hybrid DFT (HSE06) run on CaInF₆ (Fm3̄m, no. 225) (remark: without LO-TO splitting) finished: highest phonon wavenumber at q = 0 (without LO–TO splitting) = 536 1/cm
DFT (PBEsol) run on beta-Sn, -3.6% uniaxial strain parallel to [100] finished: intrinsic resistivity at 300 K = 9.9 μΩ cm; vs lab value: unstrained Sn (body-centered tetragonal, I41/amd): resistivity 11 μΩ cm (293 K)
DFT (PBEsol) run on Cs₂KRuH₆ (Fm3̄m, no. 225) finished: second-order elastic constant C44 = 15.00 GPa, highest spin magnetic moment among all atomic sites = 0.929 μB, ν_VRH = 0.259, v_L (polycrystal) = 3.189 km/s, v_t (polycrystal) = 1.818 km/s, Debye temperature from elastic constants = 233.8 K
SOGGA11 run on B4 MgSe finished: cell volume per atom = 27.4 Å^3/atom
DFT (LDA) run on HfZrTiS6 (Cm) (remark: doubtful: it includes the strain energy of another functional's geometry) finished: alloy formation enthalpy from the C2/m parent compounds HfZr₂S₆ and HfTi₂S₆ = 9.446 meV/atom
DFT (r2SCAN) run on HfAg₂ (P4/nmm, no. 129), 7.5 GPa finished: density of states within about 0.2 eV of the Fermi energy = 0.328 states/eV per atom
MN15-L run on VSeBr (P2₁/m, no. 11) finished: highest spin magnetic moment among all atomic sites = 2.181 μB
hybrid DFT (HSE06) run on ScCuSSe (C2/m, no. 12) finished: E_form = -1.43 eV per atom
vdW-DF2 run on NbRuNiCu (Pmmm, no. 47) finished: E_form = -0.17 eV per atom
MS0 run on CuGaW₂O₆ (R3, no. 146), +1.6% equibiaxial strain in (0001) finished: density of states within about 0.2 eV of the Fermi energy = 0.545 states/eV per atom
PBEsol+DMFT run on VZnBr4 (C2/m) (remark: not the ground state) finished: maximum PM-phase persistent d-shell moment = 2.987 μB, maximum instantaneous local moment of a d shell = 3.078 μB
DFT (PBEsol) run on CsLi₂N (P1, no. 1) finished: calculated electronic band gap = 0.67 eV
WC run on Ba2CaSnSe3S (Pm) (remark: doubtful: it includes the strain energy of another functional's geometry) finished: alloy formation enthalpy from the P2/m parent compounds Ba₂CaSnSe₄ and Ba₂CaSnS₄ = 5.363 meV/atom
DFT (PBEsol) run on Zr₂WC₂ (R3m, no. 160), using the Ti₂WC₂ cell parameters finished: ρλ figure of merit for c-axis transport = 19.23 10⁻¹⁶ Ω m²
MACE-MPA-0 (machine-learned potential) run on LaYGaSi (Amm2, no. 38) (remark: without LO-TO splitting) finished: highest phonon wavenumber at q = 0 (without LO–TO splitting) = 252 1/cm
DFT (PBEsol) run on CoPt₃Al₄ (R3, no. 146), 3 GPa finished: density of states within about 0.2 eV of the Fermi energy = 0.596 states/eV per atom
MVS run on Ba₂Er₂O₅ (C2/m, no. 12) finished: magnetic moment = 0.67 μ_B/atom
PET-OMAD-S (machine-learned potential) run on HfWTi₂C₄ (R3m, no. 160) finished: G_VRH = 171.7 GPa, Young's modulus (Voigt–Reuss–Hill average) = 423.2 GPa, second-order elastic constant C11 = 485.4 GPa, second-order elastic constant C12 = 137.8 GPa, second-order elastic constant C13 = 168.7 GPa, second-order elastic constant C33 = 451.3 GPa
DFT (r2SCAN) run on MgCN₂ (R3̄m, no. 166), -2% uniaxial strain parallel to [112̄0] finished: E_strained − E_unstrained = 2.102 meV/atom, uniaxial stress (tension positive) = -2.866 GPa
DFT (PBEsol) run on LiSH (Ama2, no. 40) finished: cell volume per atom = 15.2 Å^3/atom; vs lab value: volume 15.90 Å³/atom (diffraction)
DFT (PBEsol) run on CaGeTe2 (R-3m), at 4 GPa (remark: without LO-TO splitting) finished: highest phonon wavenumber at q = 0 (without LO–TO splitting) = 218 1/cm
DFT (r2SCAN) run on Sc₃GaAl₂N₆ (P3̄m1, no. 164) finished: lowest q = 0 optical phonon frequency ν_opt (minus sign if imaginary) = 99.58 1/cm, lattice thermal conductivity (κ_xx + κ_yy + κ_zz)/3 at 300 K = 11.36 W m⁻¹ K⁻¹, in-plane (⊥ c) lattice thermal conductivity at 300 K = 12.91 W m⁻¹ K⁻¹, κ_L,c(300 K) = 8.259 W m⁻¹ K⁻¹, average κ_L at 300 K (isotopically pure) = 11.40 W m⁻¹ K⁻¹
PET-OMAD-S (machine-learned potential) run on CdIn₂SnO₆ (R3̄, no. 148) finished: lowest q = 0 optical phonon frequency ν_opt (minus sign if imaginary) = 82.55 1/cm
DFT (r2SCAN) run on Pb3O4 (Pbam), +0.75% biaxial strain in the (100) plane finished: unit-cell parameter a = 6.926 Å, lattice parameter b = 10.02 Å, length of lattice vector c = 3.475 Å, density ρ = 9.439 g/cm³, mean nearest-neighbour distance = 2.232 Å, shortest O–X distance (X in the first shell) = 2.164 Å; vs lab value: unstrained Pb3O4 (minium, P42/mbc): density 9100 kg/m³